Simulation summary

Crystal  Space group  System  Functional  Remark  Result  observed
Na2Rb3Br5  I4/mmm  -  PET-MAD-S 1.6 (machine-learned potential)  -  formation energy per atom -2.0 eV per atom  -
ZnSbBiO  P4/nmm  at 3 GPa  optB88-vdW  -  N(E) within ~0.2 eV of E_F 0.290 states/eV per atom  -
NiAs-type SnIr  -  -  revPBE  -  volume per atom 20 Å³/atom  volume 19.05 Å³/atom (diffraction)
KRb2AsF6  Fm-3m  +2.25% shear strain between [001] and [110]  HSE06@PBE  -  theoretical band gap 5.9 eV  -
PtSn2S6  P-3m1  -  PET-OMat-S+D3(BJ) (machine-learned potential)  without LO-TO splitting  highest phonon wavenumber at q = 0 (without LO–TO splitting) 360 cm⁻¹  -
In2Au  Fm-3m  -1% biaxial strain in the (001) plane  MACE-MPA-0 (machine-learned potential)  -  volume per atom 25 Å³/atom  unstrained In2Au (Fm-3m): volume 22.91 Å³/atom (diffraction)
ZnCd2CaO4  Cm  -  PBEsol  -  electron band mass 0.16 m₀  -
β-RuTa  -  -  PBEsol  -  theoretical density 15.12 g/cm3; mean NN distance 2.720 Å; lattice parameter a 3.140 Å; average distance from the Ta site to its 8 nearest neighbors 2.720 Å  a = 3.187 Å (diffraction); RuTa (L1_0, P4/mmm): density 14.83 g/cm³